Crystal; Space group; Functional; Cell volume per atom [Å³ per atom]; observed
Bi2 Sb4 Te9; C2/m, #12; PET-OMat-S+D3(BJ) (machine-learned potential); 33; -
Br10 Cl1 I1 Rb12; C2/m, #12; PET-MAD-S 1.6 (machine-learned potential); 36; -
rhodium ditelluride (RhTe2); Pa-3, #205; r²SCAN; 23; volume = 22.27 Å³/atom (diffraction)
Hf1 S2 Se2 Si4 Zr3; I4mm, #107; PET-OMAD-S (machine-learned potential); 17; -
P2 Sb1 Sn1 Sr2; P4mm, #99; PET-OMat-S (machine-learned potential); 29; -
S1 Te1 Zn2; P3m1, #156; PET-MAD-S 1.6 (machine-learned potential); 24; -
Ag2 Co1 Cu1; P4mm, #99; GGA-PBEsol; 14; -
B4 zinc(II) oxide; -; MACE-MPA-0 (machine-learned potential); 12; volume = 11.90 Å³/atom (298 K, diffraction)
zinc-blende aluminium phosphide; -; GGA-PBEsol; 20; -
Cd2 Ga1 In3 S8; C2, #5; GGA-PBEsol; 24; -
Cd4TeSe3; P-43m; bond-order (force field); 29; -
RbNaHI; P4mm; PET-OMat-S+D3(BJ) (machine-learned potential); 33; -
S4 Se1 Zn5; R3m, #160; PET-MAD-S 1.6 (machine-learned potential); 20; -
As2 Ba2 Sn1; Cmc2_1, #36; PET-MAD-S 1.6 (machine-learned potential); 33; -
Mg1 O2 Zn1; P3m1, #156; CHGNet 0.3.0 (machine-learned potential); 12; -
boron nitride (BN); P-6m2, #187; r2SCAN+rVV10; 9; BN (F-43m): volume = 5.91 Å³/atom (diffraction)